Simulation summary

In the lab, TiLaO3 (orthorhombically distorted perovskite, Pnma) shows an ordered moment of 0.46 μB (for Ti, neutron scattering).
Q: What does PBEsol give for TiLaO3 [P3m1]?
A: The average DOS within approximately ±0.2 eV of the Fermi level is 0.513 states/eV per atom, the degree of spin polarisation around E_F is 91.61 % and the maximum local spin moment is 0.821 μ_B.

Q: What does SevenNet-0 (machine-learned potential) give for Ni3Ir7 [C2/m] (+1.5% biaxial strain in the (001) plane)?
A: The atomic volume is 14 A^3/atom.

Q: What does r2SCAN give for CaCdV2O7 [C2]?
A: The formation enthalpy is -2.6 eV/atom.

Q: What does PBEsol give for MoVZrN3 [I4mm] (on the lattice of ZrTiMoN3)?
A: The average DOS within approximately ±0.2 eV of the Fermi level is 0.669 states/eV per atom, the degree of spin polarisation around E_F is 4.72 % and the maximum local spin moment is 0.329 μ_B.

Task: estimate the PBEsol result for Co4RuZr [F-43m] (+1% biaxial strain in the (001) plane).
Answer: total magnetic moment per atom 1.1 Bohr magnetons per atom

Task: estimate the r2SCAN result for Al2Ti4CN [P-31m] (at 10 GPa).
Answer: average DOS within approximately ±0.4 eV of the Fermi level 0.395 states/eV per atom

Q: What does AM05 give for Mg6FeGe2 [P-62m]?
A: The total magnetic moment per atom is 0.2 Bohr magnetons per atom.

Task: estimate the HSE06+D3(BJ) result for ZrSSe [Pmn21].
Answer: formation enthalpy -1.7 eV/atom

Q: What does r2SCAN give for Ge4Sn2S3Te3 [P3m1]?
A: The formation enthalpy is -0.1 eV/atom.

Task: estimate the PBEsol result for Zr2NbRh2 [Immm].
Answer: B_0 173 GPa

Q: What does LDA give for MoLi2S4 [I-42m]?
A: The atomic volume is 22 A^3/atom.

Task: estimate the PBEsol result for Ba2Bi2O5 [P21/c] (at 4.5 GPa).
Answer: harmonic mean of the directional hole effective masses 1.416 mₑ

Task: estimate the HSE06 result for GaLiNaSbS4 [P2/m].
Answer: electron effective mass 0.43 mₑ

Task: estimate the HSE06 result for Ba3SiO [Imma].
Answer: atomic volume 31 A^3/atom

Task: estimate the r²SCAN-L result for Ni8Pt3Fe [P2/m] (remark: doubtful: it includes the strain energy of another functional's geometry).
Answer: formation enthalpy -0.1 eV/atom

Q: What does PBEsol give for GaIn3AsSb3 [R3m]?
A: The atomic volume is 32 A^3/atom.

Task: estimate the SG4 result for SnIn3Ag8 [R3m].
Answer: calculated energy band gap 0.0 eV

Q: What does SOGGA give for Zn2CuCdO4 [P2/m] (at 12 GPa)?
A: The average DOS within approximately ±0.2 eV of the Fermi level is 0.456 states/eV per atom.

Task: estimate the MS-B86bl result for Cd2GeSiN4 [I-42m] (-1.5% biaxial strain in the (001) plane).
Answer: harmonic mean of the directional hole effective masses 1.358 mₑ

Task: estimate the HSE06 result for TaLaPb2O6 [C2/m].
Answer: calculated smallest valence-to-conduction band gap at the same k-point 3.217 eV and harmonic mean of the directional hole effective masses 0.790 mₑ

Task: estimate the PBEsol result for ordered InP0.875Sb0.125 [P-4m2] (on the lattice of In8As7Sb).
Answer: G_VRH 28.07 GPa, isotropic Young's modulus in the Voigt–Reuss–Hill (VRH) scheme 68.02 GPa, elastic stiffness c11 80.77 GPa, elastic stiffness c12 11.11 GPa, elastic stiffness c13 26.18 GPa and elastic stiffness c33 65.57 GPa

Task: estimate the PBEsol result for RuMnP [P-62m] (remark: not the ground state).
Answer: transverse wave speed c_T in a polycrystalline solid 3.308 km s⁻¹ and θ_D^el 470.4 K

Q: What does OFR2 give for AlGaTl3Sb5 [Imm2] (-1.6% biaxial strain in the (010) plane)?
A: The average DOS within approximately ±0.2 eV of the Fermi level is 0.052 states/eV per atom.

Q: What does HSE06 give for cubic ScK3F6?
A: The calculated density is 2.492 g/cm^3, the mean distance to the closest neighbouring atom is 2.300 Å, the cell length a is 9.030 Å and the first-shell ⟨d⟩ at the K site is 3.062 Å.